* CaBiO3 (P21/c): DFT-HSE06 shortest distance between two atoms 2.083 Å
* FePt4Ni4 (I4/mmm), (110) surface, 11.1 Å film: DFT (LDA) density of states within about 0.2 eV of the Fermi level 1.225 states/eV per atom, spin polarisation near the Fermi level -32.55 %, largest spin moment on one atom 2.844 μB
* Mg8Rh2Au (#2), neutral H interstitial, 33-atom supercell: BEEF-vdW density of states within about 0.4 eV of the Fermi level 0.345 states/eV per atom
* FeIr3Rh12 (P4/mmm), Ag substituting for Rh (site 1 of 5), 4.17% Ag: DFT-r2SCAN density of states within about 0.4 eV of the Fermi level 1.158 states/eV per atom, spin polarisation near the Fermi level 1.52 %, net spin moment of the cell 8.687 μB, largest spin moment on one atom 3.441 μB
* LaCN2Cl (#11): PET-MAD-S 1.6 (machine-learned potential) volume 16.1 Å³/atom; vs measured: volume 15.92 Å³/atom (diffraction)
* BaFe2P2O8 (#148): HLE16 computed widest gap near the Fermi level 1.663 eV, computed gap between filled and empty levels 0.000 eV; vs measured: optical gap 1.5 eV (optical spectroscopy)
* KPtF6 (#166): DFT-PBEsol lowest optical phonon at the zone centre (negative if imaginary) -28.34 cm⁻¹
* YZrAs (#139), neutral Y self-interstitial, 30-atom simulation cell, with respect to the elemental phases: DFT-PBEsol defect formation energy 4.91 eV
* Sc2CoAs (#38): DFT (LDA) (remark: doubtful: it includes the strain energy of another functional's geometry) energy of formation -0.88 eV/atom
* FrICl2 (#166), (10-10) surface, 10.9 Å thin film: DFT-r2SCAN surface energy 0.12 J/m2
* AgCd2GaO4 (I-42m), (100) surface, 7.7 Å film: DFT-r2SCAN ionization energy 6.89 eV
* GeSiCSn (#8), In atom occupying a Ge lattice site (site 1 of 3), 1 out of 6: DFT-PBEsol substitution energy 1.25 eV
* InSb2Se, neutral Se-on-In antisite in a sheet, 36-atom supercell: BLYP density of states within about 0.4 eV of the Fermi level 0.393 states/eV per atom
* ordered Ga0.8Al0.2Sb (#119), Ge atom occupying a Sb lattice site (site 1 of 3), 1 out of 15: DFT-PBEsol substitution energy 0.59 eV
* Zr6Ti12O (#166), (11-20) surface, 9.0 Å thin film: GAM work function 3.17 eV
* PdNi2InSb (P3m1), (11-20) surface, 4.2 Å film: DFT-r2SCAN mean distance to the nearest neighbour 2.535 Å, distance between the film's outermost nuclei 2.491 Å, shortest distance between two atoms 2.487 Å